Simulation summary

We ran PET-OMat-S (machine-learned potential) on Al4N3P [P3m1] and found that its elastic stiffness c44 is 75.07 GPa.
We ran DFT-PBEsol on AgInTe2 [P-4m2] and found that its lowest Γ-point phonon frequency excluding acoustic modes (imaginary reported as negative) is 31.32 cm-1.
When intermetallic WCo3PtNi3 [P-4m2] is calculated with EAM (force field), the volume is 12 Å³/atom.
When IrV2NbO8 (iridium vanadium niobium oxide) [Cmmm] is calculated with DFT-PBEsol, the mean density of states in a window of roughly ±0.4 eV centred on E_F is 0.343 states/eV per atom, the spin polarisation in the vicinity of the Fermi level is 35.25 % and the maximum local spin moment is 0.576 μ_B.
We ran SevenNet-0 (machine-learned potential) on InAlO3 (indium aluminum oxide) [R3c] and found that its elastic stiffness c44 is 71.99 GPa.
When In4AlAs5 (indium aluminum arsenide) [I-4m2] (uniaxial strain ε = -2.4% along [100]) is calculated with optB88-vdW, the volume is 28 Å³/atom.
We ran BLYP on Cs2SiF6 [Fm-3m] (in the Cs2GeF6 lattice) and found that its orientationally averaged electronic relative permittivity ε_r,∞ is 1.988, its mean long-wavelength refractive index is 1.410 and its birefringence n_∥ − n_⊥ relative to the optic axis is 0.000. When unstrained Cs2SiF6 (Fm-3m) is measured, the refractive index is 1.38 (at 589.3 nm).
When HfWO5 [I4mm] (on the lattice of TiWO5) is calculated with DFT (LDA) (remark: doubtful), the directionally averaged hole effective mass (harmonic mean) is 1.520 m₀.